With GGA-PBE, we obtain for the NiAs-type aluminum arsenide (11-20) surface (9.4 Å thick film) a calculated energy gap of 0.00 eV. Measurements on bulk AlAs (zincblende, F-43m) find a band gap of 2.15 eV (298 K). With HSE06+D3(BJ), we obtain for the Cd2SeTe (11-20) surface (P3m1) (6.6 Å thick film) a calculated energy gap of 2.66 eV. Calculations on hafnium tin oxide (HfSn3O8) (Immm) with HSE yield a calculated energy gap of 3.47 eV. Calculations on Sn4Ge10SiC (Pm) with DFT-LDA yield a calculated energy gap of 0.00 eV. Calculations on the (001) surface of stishovite (SiO2) (P42/mnm) (6.7 Å film) with r²SCAN yield a calculated energy gap of 3.12 eV. Experimentally, bulk SiO2 (P42/mnm) has an optical gap of 8.75 eV (single crystal, 290 K, optical absorption threshold). Calculations on a (100) slab of Ta-Pt compound TaPt3 (Pmmn) (4.6 Å thick film) with GGA-PBEsol yield a calculated energy gap of 0.00 eV. Calculations on Ta2NbC3 (I4/mmm) with PW91 yield a calculated energy gap of 0.00 eV. Calculations on the (100) surface of ZrO2 (P42/nmc) (9.1 Å film) with r²SCAN yield a calculated energy gap of 3.33 eV. Experimentally, bulk ZrO2 (tetragonal, P42/nmc) has a band gap of 5.8 eV. Calculations on chalcopyrite CuBSe2 (I-42d) with DFT-LDA yield a calculated energy gap of 1.34 eV. Calculations on a (0001) slab of Li-Ga compound Li3Ga2 (R-3m) (4.6 Å thick film) with revPBE yield a calculated energy gap of 0.00 eV. With PBE0@PBE, we obtain for an ultrathin sheet of SnGeS2 (Pmc21) (N = 4 layers) a calculated energy gap of 1.32 eV. Calculations on WTa2Al9 (Fmmm) with GGA-PBE yield a calculated energy gap of 0.00 eV.